Simulation summary

| Compound | Space group | System | Method | Remark | Calculated min. direct gap [eV] | experiment |
|---|---|---|---|---|---|---|
| Na2HF | P4/mmm, No. 123 | (110) face, 7.0 Å thick layer | HSE06@PBE | - | 4.800 | - |
| CuPt-ordered InGaP2 | R3m | - | HSE06@PBE | - | 1.222 | band gap 1.8 eV (spontaneously ordered sample, approximate value) |
| ZnHfO3 | R3c, No. 161 | (11-20) face, 7.9 Å thick layer | PBE | - | 3.072 | - |
| YPaO4 | I41/amd, No. 141 | (110) face, 5.7 Å thick layer | r2SCAN | - | 3.311 | - |
| Sc2InN3 | Immm, No. 71 | - | PBEsol | - | 1.593 | - |
| wurtzite gallium monoarsenide | P63mc, No. 186 | (11-20) face, 10.0 Å thick layer | HSE06@PBE | - | 1.923 | bulk GaAs (cubic, F-43m): band gap 1.4 eV (298 K) |
| layered lithium niobite | - | (11-20) face, 7.3 Å thick layer | HSE06@PBE | - | 0.887 | - |
| tetragonal silver indium disulfide | - | (110) face, 4.1 Å thick layer | HSE06@PBE | - | 3.031 | bulk AgInS2 (I-42d): band gap 1.87 eV (300 K) |
| MgZnO2 | - | (110)-oriented film, film thickness ~8 Å, {100}-oriented with respect to the parent cubic axes, Sn in place of the outermost Zn | HSE06@PBE | - | 3.767 | - |
| TlI | Cmcm | sheet, 4 layers | HSE06@PBE | - | 2.688 | bulk TlI (Cmcm): band gap 2.8 eV |
| epsilon-indium(II) selenide | P-6m2, No. 187 | - | LDA (VWN) | doubtful: the gap is so narrow that the bands may be crossed or inverted | 0.099 | band gap 1.31 eV (4 K, near-band-edge photoluminescence peak) |
| chalcopyrite magnesium germanium diphosphide | - | (110) face, 8.2 Å thick layer | SCAN | - | 1.256 | bulk MgGeP2 (sphalerite, F-43m): band gap 2.0 eV |